First-principles data

LDA predicts that Cd2Zn2SSe2Te (space group Amm2, #38) has a volume of 25.1 Å³/atom.

SG4 predicts that VHf3CN2 (space group I4mm, #107) has a density of states within about 0.2 eV of the Fermi level of 0.472 states/eV per atom.

MGGAC predicts that Al3Pd2Y (space group P6/mmm, #191) (constrained to the YCu2Al3 lattice) has a density of states within about 0.2 eV of the Fermi level of 0.382 states/eV per atom.

LDA predicts that PdPtHf4 (space group P4/mmm, #123) (+1.2% [001] uniaxial strain) has a density of states within about 0.2 eV of the Fermi level of 0.586 states/eV per atom.

PBEsol predicts that InCuY (space group C2/m, #12) has a volume of 20.7 Å³/atom.

WC gives BaCaLi2P2 (space group P-3m1) a hole mass (harmonic mean over directions) of 0.227 m_e.

PBEsol gives Ga2Ti6C (space group P-62m, #189) (remark: without LO-TO splitting) a highest zone-center phonon frequency of 578 cm-1.

GFN1-xTB (tight binding) gives Al3Ga3B2As8 (space group R3m, #160) a volume of 20.3 Å³/atom.

r2SCAN+D3(BJ)-ATM gives Nb3CuAg (space group I4mm) a volume of 16.5 Å³/atom.

HSE06 gives trizinc dinitride (space group P6_3/mmc, #194) a computed band gap of 0.57 eV. Measurements on Zn3N2 (Ia-3) find a band gap of 0.99 eV (film, optical gaps extrapolated to remove the Moss-Burstein shift).

optB88-vdW gives wurtzite cadmium(II) telluride (space group P6_3mc, #186) (+0.5% [0001] uniaxial strain) a lowest optical phonon at the zone centre (negative if imaginary) of 27.67 cm⁻¹.

rev-vdW-DF2 predicts that TeSe2 (space group R-3m, #166) (biaxially strained by +2% in the (0001) plane) has a volume of 28.7 Å³/atom.

PBEsol gives kesterite-type copper zinc tin sulphide (biaxially strained by -1.2% in the (001) plane) a volume of 19.2 Å³/atom. When unstrained Cu2ZnSnS4 (I-4) is measured, the volume is 20.02 Å³/atom (293 K, diffraction).

rVV10 predicts that GaBr2I (space group C2/m) has a bulk modulus of 15 GPa.

rev-vdW-DF2 gives BiScSe (space group P4/nmm, #129) a computed band gap of 0.00 eV.

PBEsol gives TlRbO2 (space group R-3m, #166) a shear modulus (Hill average) of 29.99 GPa, a Young's modulus (Hill average) of 80.02 GPa, an elastic constant C11 of 126.1 GPa, an elastic constant C12 of 77.55 GPa and an elastic constant C13 of 46.43 GPa.

LDA gives Al3CuWNb (space group R3m, #160) a density of states within about 0.2 eV of the Fermi level of 0.278 states/eV per atom.

HSE06 predicts that Cd3BeSe4 (space group I-42m, #121) has a density of 5.413 g/cm³, a mean distance to the nearest neighbour of 2.407 Å, a lattice constant a of 5.897 Å, a lattice constant c of 11.68 Å and a mean distance from the Cd site to its 4 nearest neighbours of 2.655 Å.

DD-PBE0+SOC gives In3AsO4 (space group P6_3, #173) a computed smallest direct gap of 1.810 eV.

r2SCAN+D4 predicts that GaCuK2F6 (space group C2/m, #12) has a volume of 17.8 Å³/atom.

rev-vdW-DF2 gives tantalum(IV) selenide (space group R-3m, #166) (applied [1-100]–[11-20] shear of +1.12%) a lowest optical phonon at the zone centre (negative if imaginary) of 147.0 cm⁻¹.

PBEsol gives La2S2Te (space group Immm, #71) an elastic Debye temperature of 177.4 K.

r2SCAN+D3(BJ) gives BaNaSF (space group P4/nmm, #129) a computed smallest direct gap of 4.016 eV.

PBEsol gives Ag4Sr (space group I4/mmm, #139) a lowest optical phonon at the zone centre (negative if imaginary) of 22.67 cm⁻¹, a resistivity from phonons at 300 K (in the basal plane) of 11.60 μΩ cm, a resistivity from phonons at 300 K (along c) of 13.25 μΩ cm, an electron-phonon coupling constant λ of 0.375 and an electrons' mean free path at 300 K of 11.28 nm.

LDA gives NiRhSc2 (space group P4/mmm, #123) (constrained to the Sc2RhPd lattice) a density of states within about 0.2 eV of the Fermi level of 0.511 states/eV per atom and a mean Fermi velocity of 4.975 10⁵ m/s.

HSE06 gives ZnAg2Sc3 (space group P4/mmm, #123) a volume of 19.8 Å³/atom.

SCAN+rVV10 predicts that AlB2-type MgB2 (space group P6/mmm) has a volume of 9.4 Å³/atom. Experiment gives MgB2 (P6/mmm) a volume of 9.68 Å³/atom (diffraction).

SOGGA gives K2S2O5 (space group P2_1/m, #11) (biaxially strained by -2.25% in the (001) plane) an energy relative to the unstrained cell of 3.350 meV/atom and a mean in-plane stress, positive in tension of -1.181 GPa.

optB88-vdW predicts that beta-Y2Si2O7 (space group C2/m) (-2% biaxial strain in the (001) plane) has a computed band gap of 5.05 eV.

PBEsol gives Tl2Al2TeSe3 (space group P3m1, #156) an elastic constant C33 of 75.84 GPa, an elastic constant C44 of 26.56 GPa, a Poisson's ratio (Hill average) of 0.297, a longitudinal speed of sound in a polycrystal of 3.361 km/s, a transverse speed of sound in a polycrystal of 1.806 km/s and an elastic Debye temperature of 207.1 K.

r2SCAN+rVV10 gives Cd4MgSe2Te3 (space group R3m, #160) (remark: doubtful: it includes the strain energy of another functional's geometry) a formation energy of -0.68 eV/atom.

PBEsol gives antiperovskite Sc3BIn (space group Pm-3m, #221) a lattice constant a of 4.638 Å, a density of 4.335 g/cm³, a mean distance to the nearest neighbour of 2.511 Å and a mean distance from In to its 12 nearest neighbours of 3.280 Å. Experiment gives it a = 4.56 Å (diffraction).